compound & symmetry & system & method & remark & result & observed \\
\hline
M-type LuTaO$_{4}$ & C2/c & (001) biaxial strain, ε = -0.5% & hybrid DFT (HSE06) & - & m$_{e}$* 1.43 m0 & - \\
CsRbPtC$_{2}$ & P3m1 & - & DFT (r2SCAN) & - & ΔH$_{f}$ -0.21 eV atom⁻¹ & - \\
Li2AgF3 & P-3m1 & - & DFT (r2SCAN) & - & m$_{e}$* 1.18 m0 & - \\
NbSn$_{2}$ & Fddd & (001) biaxial strain, ε = +1.6% & DFT (r2SCAN) & - & longest center-to-vertex distance in the Sn coordination polyhedron 3.713 angstrom; (001) out-of-plane strain -1.074 % & - \\
Hg$_{3}$Sn$_{3}$Se$_{4}$Te$_{2}$ & C2/m & - & SevenNet-0 (machine-learned potential) & - & ΔH$_{f}$ -0.21 eV atom⁻¹ & - \\
Fe$_{4}$PdAl$_{5}$ & P4/mmm & - & WC & doubtful: it includes the strain energy of another functional's geometry & ΔH$_{f}$ -0.47 eV atom⁻¹ & - \\
Mn$_{2}$Sn & P$\bar{6}$2m & - & DFT (r2SCAN) & - & net magnetic moment μ 2.23 μB/atom & Mn2Sn (P63/mmc): saturation moment per atom 0.9 μB \\
HfZr2Ag3 & I4/mmm & - & DFT (PBEsol) & - & V/N 18.8 A^3/atom & - \\
Fe$_{5}$RhNi$_{2}$ & I4/mmm & - & DFT (PBEsol) & - & DOS within ~0.2 eV of E$_{F}$ 1.174 states/eV per atom; highest spin magnetic moment among all atomic sites 2.609 Bohr magnetons & - \\
AgCuZnSiTe$_{4}$ & I$\bar{4}$ & - & DFT (r2SCAN) & - & Voigt–Reuss–Hill shear modulus 21.65 GPa; Young's modulus (Voigt–Reuss–Hill average) 57.03 GPa; elastic stiffness coefficient c$_{11}$ 70.62 GPa; elastic stiffness coefficient c$_{12}$ 41.85 GPa; elastic stiffness coefficient c$_{13}$ 42.87 GPa & - \\
Mn$_{3}$Fe$_{3}$Pd$_{2}$Ni$_{4}$ & P2/m & - & DFT (r2SCAN) & - & net magnetic moment μ 1.97 μB/atom & - \\
Be4ZnTe5 & I-4m2 & - & DFT (PBEsol) & - & wavenumber of the lowest-lying optical phonon at the Brillouin zone centre (negative if imaginary) 52.97 cm⁻¹; photon energy at which the absorption coefficient reaches 10 μm⁻¹ 3.176 eV; R(589 nm) 27.18 %; real part of the complex refractive index at 589 nm 3.179; Im(ñ) at 589 nm 0.005; real part of the complex refractive index at 193 nm 1.207 & - \\
Ba$_{3}$FeSn$_{2}$O$_{9}$ & P$\bar{3}$m1 & under 10 GPa & PBEsol+SOC & doubtful: the smearing may have much effect on the result & highest spin magnetic moment among all atomic sites 3.182 Bohr magnetons & - \\
LiSmPd2P2 & P-3m1 & +2.4% uniaxial strain along [1-100] & BEEF-vdW & - & net magnetic moment μ 0.93 μB/atom & - \\
FeNi2Ag & P4/mmm & - & DFT (PBEsol) & - & DOS within ~0.2 eV of E$_{F}$ 0.848 states/eV per atom; average v$_{F}$ 3.588 10⁵ m/s; spin polarisation near the Fermi level -58.00 %; highest spin magnetic moment among all atomic sites 2.601 Bohr magnetons; E$_{MCA}$ (positive: easy axis, negative: easy plane) -0.040 meV per atom; magnetocrystalline anisotropy energy density (positive for an easy axis) -0.520 MJ/m³ & - \\
Au$_{4}$Ga$_{3}$Pb$_{3}$ & P3m1 & - & hybrid DFT (HSE06) & - & DOS within ~0.2 eV of E$_{F}$ 0.298 states/eV per atom & - \\
NiAs-type TiTe & - & - & DFT (r2SCAN) & - & V/N 21.3 A^3/atom & volume 20.34 Å³/atom (diffraction) \\
Ba$_{4}$SnCl$_{10}$ & I4/m & - & DFT (r2SCAN) & - & harmonic average of the effective mass of holes over crystal directions 2.410 m0 & - \\
TiGe$_{2}$ & I4/mmm & - & DFT (PBEsol) & - & ΔH$_{f}$ -0.35 eV atom⁻¹ & - \\
LiZn$_{2}$AlSe$_{4}$ & I$\bar{4}$ & - & hybrid DFT (HSE06) & - & elastic stiffness coefficient c$_{13}$ 40.86 GPa; elastic stiffness coefficient c$_{33}$ 74.13 GPa; elastic stiffness coefficient c$_{44}$ 32.33 GPa; Poisson's ratio (Voigt–Reuss–Hill average) 0.294; aggregate compressional wave velocity V$_{P}$ 4.423 km/s; transverse elastic wave velocity in the polycrystal 2.388 km/s & - \\
MnBiAsO$_{5}$ & P$\bar{1}$ & - & DFT (LDA) & - & highest spin magnetic moment among all atomic sites 4.461 Bohr magnetons & - \\
W$_{3}$Si$_{2}$ & P4/mbm & (001) biaxial strain, ε = -1% & DFT (PBEsol) & - & computed band-gap energy 0.00 eV & - \\
HfZrSe10 & Amm2 & -3.6% biaxial strain in the (001) plane & r2SCAN+D3(BJ) & - & longest center-to-vertex distance in the Hf coordination polyhedron 2.717 angstrom; (001) out-of-plane strain 1.238 % & - \\
Ca3SnF2 & Cmcm & - & hybrid DFT (HSE06) & - & computed minimum direct band gap 1.475 eV & - \\